{"compound": "Co1 Ni3 Se4", "space_group": "P-43m", "method": "MACE-MPA-0 (machine-learned potential)", "volume [Å³/atom]": 18.8}
{"compound": "InGaN2", "space_group": "Pmc21", "method": "TPSS", "electron effective mass [m_e]": 0.05}
{"compound": "CaTiSe3", "space_group": "Pm-3m", "method": "SevenNet-l3i5 (machine-learned potential)", "volume [Å³/atom]": 25.1}
{"compound": "C2H4Bi4", "space_group": "Cc", "method": "HSE06+D3(BJ)", "electron effective mass [m_e]": 0.45}
{"compound": "Ca2 Ga3 Mg1 Ni4", "space_group": "P-4m2", "system": "cell parameters taken from Ca2MgNi4Al3", "method": "DFT (r2SCAN)", "mean distance to the nearest neighbour [Å]": 2.545, "mean distance from the Ga site to its first shell of neighbours [Å]": 2.417}
{"compound": "As3 Mo2", "space_group": "C2/m", "system": "(001) biaxial strain, ε = +0.8%", "method": "DFT (r2SCAN)", "density of states within about 0.2 eV of the Fermi level [states/eV per atom]": 0.383, "energy relative to the unstrained cell [meV/atom]": 1.716, "mean in-plane stress, positive in tension [GPa]": 1.885}
{"compound": "ZrTeFI", "space_group": "R3m", "system": "R3m order with 55% unlike pairs", "method": "r2SCAN+D3(BJ)-ATM+SOC", "remark": "doubtful: it includes the strain energy of another functional's geometry", "energy relative to the R3m order with 40% unlike pairs [meV/atom]": 11.22}
{"compound": "Ga2 Mg2 O5", "space_group": "P63/mmc", "method": "hybrid DFT (HSE06)", "electron effective mass [m_e]": 0.29}
{"compound": "Ca1 Nb1 O6 Ra1 Sc1", "space_group": "F-43m", "method": "DFT (PBEsol)", "remark": "doubtful", "hole mass (harmonic mean over directions) [m_e]": 1.375}
{"compound": "C10H10At2N2Pd", "space_group": "C2/m", "method": "rVV10", "remark": "doubtful", "hole mass (harmonic mean over directions) [m_e]": 1.233}
{"compound": "Mo1 O6 Sr3", "space_group": "C2/m", "system": "pressurized to 10 GPa", "method": "hybrid DFT (HSE06)", "lattice constant a [Å]": 9.806, "lattice constant b [Å]": 5.708, "lattice constant c [Å]": 5.878, "density [g/cm³]": 5.511, "mean distance to the nearest neighbour [Å]": 2.047, "shortest distance from O to its first shell of neighbours [Å]": 1.890}
{"compound": "LaB6", "space_group": "Pm-3m", "method": "MS0", "formation energy [eV/atom]": -0.56, "expt.": "formation enthalpy = -400 kJ/mol (cubic hexaboride)"}
{"compound": "Ga2 Ge1 In2 O8", "space_group": "C2/m", "method": "MACE-MPA-0 (machine-learned potential)", "remark": "without LO-TO splitting", "highest zone-center phonon [cm-1]": 731}
{"compound": "ordered Al0.5Ga0.5Ni3", "space_group": "P4/mmm", "method": "DFT (PBEsol)", "formation energy [eV/atom]": -0.39}
{"compound": "Rb2TiWN4", "space_group": "I-4", "system": "+2% biaxial strain in the (001) plane, other dimensions held", "method": "HISS+SOC", "electron effective mass [m_e]": 0.54}
{"compound": "Li1 Na1 S2 Zn1", "space_group": "P3m1", "method": "r2SCAN+rVV10", "formation energy [eV/atom]": -1.30}
{"compound": "Mg2 Pb3 S3 Se2", "space_group": "Imm2", "system": "(001) biaxial strain, ε = -1%", "method": "hybrid DFT (HSE06)", "computed smallest direct gap [eV]": 1.029, "energy relative to the unstrained cell [meV/atom]": 1.790, "mean in-plane stress, positive in tension [GPa]": -1.145}
{"compound": "BaCrF6", "space_group": "Fm-3m", "system": "spins 120° spiral", "method": "DFT (r2SCAN)", "volume [Å³/atom]": 21.4, "expt.": "BaCrF6 (R-3m): volume = 13.83 Å³/atom (diffraction)"}
{"compound": "K4 Ni1 O4", "space_group": "C2/m", "method": "PET-OMat-S (machine-learned potential)", "lowest optical phonon at the zone centre (negative if imaginary) [cm⁻¹]": 99.05}
{"compound": "C18H8N4O2", "space_group": "P21/c", "system": "pressurized to 1 GPa", "method": "rVV10", "computed band gap [eV]": 1.18}
{"compound": "Ag1 In1 Se4 Zn2", "space_group": "Pm", "method": "PET-OMat-S (machine-learned potential)", "formation energy [eV/atom]": -0.53}
{"compound": "Be3 Hg1 S4", "space_group": "P-43m", "method": "DFT (LDA)", "elastic constant C44 [GPa]": 50.04, "Poisson's ratio (Hill average)": 0.304, "longitudinal speed of sound in a polycrystal [km/s]": 5.682, "transverse speed of sound in a polycrystal [km/s]": 3.016, "elastic Debye temperature [K]": 395.8}
{"compound": "K2HgSiTe4", "space_group": "P4/nbm", "system": "P-42m order with 100% unlike pairs", "method": "DFT (r2SCAN)", "remark": "doubtful", "electron effective mass [m_e]": 0.24}
{"compound": "Fe1 O6 Sr2 Zn1", "space_group": "Fm-3m", "system": "pressurized to 6 GPa", "method": "DFT (PBEsol)", "density of states within about 0.2 eV of the Fermi level [states/eV per atom]": 0.465, "spin polarisation near the Fermi level [%]": -67.61, "largest spin moment on one atom [μB]": 2.293}
{"compound": "C2HgN2", "space_group": "I-42d", "method": "r2SCAN+D3(BJ)", "volume [Å³/atom]": 19.9, "expt.": "volume = 20.90 Å³/atom (diffraction)"}
{"compound": "B1 Fe1 Ni2", "space_group": "Pnma", "system": "(001) biaxial strain, ε = +1.5%", "method": "SevenNet-0 (machine-learned potential)", "volume [Å³/atom]": 9.8}
{"compound": "Ga1 Sb1", "space_group": "I-4m2", "method": "DFT (PBEsol)", "density [g/cm³]": 6.966, "mean distance to the nearest neighbour [Å]": 2.827, "lattice constant a [Å]": 5.440, "lattice constant c [Å]": 3.085, "shortest distance from Ga to another atom [Å]": 2.827, "expt.": "Ga1 Sb1 (zincblende, F-43m): density = 5.63 g/cm³ (300 K)"}
{"compound": "PdIn", "space_group": "Pm-3m", "system": "+3.6% biaxial strain in the (110) plane, other dimensions held", "method": "DFT (r2SCAN)", "reflectance at 589 nm [%]": 51.91, "refractive index at 589 nm": 1.960, "extinction coefficient at 589 nm": 2.746, "refractive index at 193 nm": 1.312, "extinction coefficient at 193 nm": 2.124}
{"compound": "C10H22MnN4O16P4", "space_group": "P-1", "system": "pressurized to 5 GPa", "method": "rVV10", "remark": "without LO-TO splitting", "highest zone-center phonon [cm-1]": 3466}
{"compound": "BaRhSeO6", "space_group": "P312", "method": "DFT (r2SCAN)", "density [g/cm³]": 5.347, "mean distance to the nearest neighbour [Å]": 1.935, "lattice constant a [Å]": 5.071, "lattice constant c [Å]": 5.789, "mean distance from the Se site to its 6 nearest neighbours [Å]": 1.823}
{"compound": "Nb1 O6 Ti2", "space_group": "P312", "method": "DFT (r2SCAN)", "remark": "doubtful: the cells may be in different spin or electronic states, so their differences needn't come from the stated change", "density of states within about 0.2 eV of the Fermi level [states/eV per atom]": 0.631}
{"compound": "Al3 Rh5", "space_group": "Cmmm", "method": "DFT (r2SCAN)", "density of states within about 0.2 eV of the Fermi level [states/eV per atom]": 0.535}